Simulation summary

Crystal, Symmetry, Case, Theory, Remark, Result, experiment
Pb₄S₃Se, "P2/m, no. 10", "neutral S vacancy (V_S) (site 1 of 3), 32 atoms per supercell", HSE, -, computed largest Eg near the Fermi energy 0.331 eV; computed E_LUMO − E_HOMO 0.331 eV, -
Zr₄Sc, "C2/m, no. 12", "neutral H at an interstitial site (Hᵢ), 30 atoms per supercell", r²SCAN, -, largest displacement of a host atom 0.023 Å, -
SbSeO, -, "Te-on-Sb substitution (Te_Sb) in a sheet, 1 out of 10", mBEEF, doubtful: it includes the strain energy of another functional's geometry, ΔE_sub 1.58 eV, -
MoTe₂, "P6̄m2, no. 187", "2D sheet, 4-layer stack", DFT-LDA, -, E_vac − E_CBM 4.18 eV, "MoTe2 (P63/mmc): electron affinity = 4.14 eV (film, 5.6 nm, UPS valence edge combined with the Tauc gap)"
Sn₃Au₈Ba₃, "P1̄, no. 2", "As-on-Sn substitution (As_Sn) (5-fold site), 1 out of 6", HSE, -, electronic density of states near the Fermi level (within about 0.4 eV) 0.348 states/eV per atom, -
Sn₄ZrS₂Se₈, "P3m1, no. 156", "neutral Sn vacancy (V_Sn) (site 4 of 4), 45 atoms per supercell", r²SCAN+D3(BJ), doubtful: the cell's symmetry or starting geometry may have kept it from a lower structure, mean radial displacement of the defect's first coordination shell (positive outward) -0.041 Å; largest displacement of a host atom 0.842 Å, -
Ga₂Au₂ZrMg₂, "C2/m, no. 12", -, DFT-LDA, -, 589 nm reflectivity 48.61 %; refractive index at 589 nm 3.205; imaginary part of the refractive index at 589 nm 2.696; refractive index at 193 nm 0.969; imaginary part of the refractive index at 193 nm 1.960, -
Al2NP, Cm, "(010) surface, 3.5 Å film", MACE-MPA-0+D3(BJ) (machine-learned potential), -, surface energy σ 1.14 J/m2, -
Sc₃C, "R3̄m, no. 166", -, r²SCAN, -, electronic density of states near the Fermi level (within about 0.4 eV) 1.078 states/eV per atom, -
Mo₄W₅, -, "(100)-oriented slab, approx. thickness 9 Å, Co instead of the outermost W", BLYP, -, workfunction 3.54 eV, -
Sc₄B₇C, "P6/mmm, no. 191", two solute atoms far from each other, HSE, -, electronic density of states near the Fermi level (within about 0.4 eV) 0.220 states/eV per atom, -
Al₂Mo₄WTa, "R3̄m, no. 166", -, EAM (force field), -, elastic stiffness constant C44 71.54 GPa; Poisson's ratio (Voigt–Reuss–Hill average) 0.316; vL (polycrystal) 5.231 km/s; polycrystalline transverse sound velocity 2.716 km/s; θD from the mean sound velocity 355.3 K, -